DFT results

zinc-blende ZnSe (No. 216), +2% equibiaxial strain in (111), other strain components zero by PBE (remark: doubtful) -> average high-frequency dielectric constant 7.580, mean long-wavelength refractive index 2.753 [expt.: unstrained ZnSe (F-43m): electronic permittivity = 5.7, refractive index = 2.4462 (polycrystal, at 2000 nm, 293 K)]
LiRuN (No. 186) by PBE (remark: doubtful) -> average high-frequency dielectric constant 21.69, mean long-wavelength refractive index 4.657
rock-salt NaBr by PBEsol+D3(BJ) -> average high-frequency dielectric constant 3.010, mean long-wavelength refractive index 1.735, birefringence (n$_e$ − n$_o$) 0.000 [expt.: electronic permittivity = 2.6 (table mostly at 300 K), refractive index = 1.6412 (B1, at 589 nm)]
ThSn$_2$O$_6$ (No. 162) by r2SCAN -> average high-frequency dielectric constant 3.926, mean long-wavelength refractive index 1.982, birefringence (n$_e$ − n$_o$) -0.046